Calculated properties

Compound, Space group, System, Theory, Cell volume per atom [Å³/atom], experimental value
Ba1 Cl4, P-1, -, r²SCAN+D3(BJ)-ATM, 28.5, -
half-Heusler NaMgP, -, -, PET-OMAD-S+D3(BJ) (machine-learned potential), 20.1, -
gallium(III) telluride (Ga2Te3), Imm2, -, GGA-PBEsol, 30.6, -
Cd1 Cu2 Ge1 Se3 Te1, Cm, under uniaxial strain of +1% in the [010] direction, HSE, 24.8, -
MgCuAl, Imma, at 10 GPa, EAM (force field), 15.2, -
K2LiScI3Br3, Cm, -, BEEF-vdW, 35.1, -
Eu2 Pd3, Immm, -, GGA-PBEsol, 21.2, -
MoPd2Au2, P-3m1, -, GGA-PBEsol, 15.7, -
Al1 In4 Sb5, I-4, -, r²SCAN0, 33.2, -
1T-hafnium ditelluride, -, -, vdW-DF3-opt2, 30.0, -
CdSiO3, R-3, -, DFT-LDA, 10.1, "CdSiO3 (P21/c): volume 12.62 Å³/atom (293 K, diffraction)"
Si4 Ti3 Zr1, Pm, -, HSE, 15.3, -
hcp calcium, -, -, DFT-LDA, 38.3, Ca (Fm-3m): volume 43.34 Å³/atom (diffraction)
Ba3 Ga2 O9 W1, P-3m1, -, PET-OMat-S+D3(BJ) (machine-learned potential), 13.3, -
CdHgZn2Se4, P3m1, at 2 GPa, HSE, 25.3, -
Hg1 Mg1 Se2, P-4m2, +2.4% biaxial strain parallel to (001), HSE, 28.1, -
Cd2 Se1 Te1, I-42d, at p = 2 GPa, HSE, 30.7, -
Ge1 Ru5, P2/m, under uniaxial strain of +1% in the [010] direction, r²SCAN, 13.8, -
Al1 In3 N1 Sb3, Amm2, -, PET-MAD-S 1.6 (machine-learned potential), 28.0, -
Cd1 S2 Se1 Zn2, R3m, -, PET-OMAD-S (machine-learned potential), 22.0, -
Al1 Co4 Nb1, F-43m, -, GGA-PBEsol, 11.8, -
B3 C1 Mo6, Amm2, -, DFT-LDA, 10.8, -
TaNbN2, P-6, -, PET-OMat-S (machine-learned potential), 11.6, -
HfTiNbCu, P4mm, -, WC, 16.6, -
orthorhombic tridymite (silica), C2221, under uniaxial strain of -2% in the [001] direction, MACE-MPA-0 (machine-learned potential), 15.5, unstrained SiO2 (C2221): volume 15.08 Å³/atom (diffraction)
MgRh5, R32, at 12 GPa, r²SCAN, 13.4, -
Cs2NaCdF6, Fm-3m, at 4 GPa, HSE, 16.7, -
Cd1 Hg3 Te4, R3m, -, PET-OMAD-S (machine-learned potential), 34.5, -
wurtzite CdS, P63mc, +4.5% biaxial strain in the (0001) plane, PET-MAD-S 1.6+D3(BJ) (machine-learned potential), 25.8, unstrained CdS (P63mc): volume 25.12 Å³/atom (diffraction)
F6 Ni1 Pt1, R-3, -, r²SCAN, 11.9, volume 12.00 Å³/atom (diffraction)
Ti1 V4 W1, F-43m, -2% biaxial strain parallel to (001), HSE, 13.9, -
As3 Ga1 In3 P1, R3m, -, r²SCAN, 26.4, -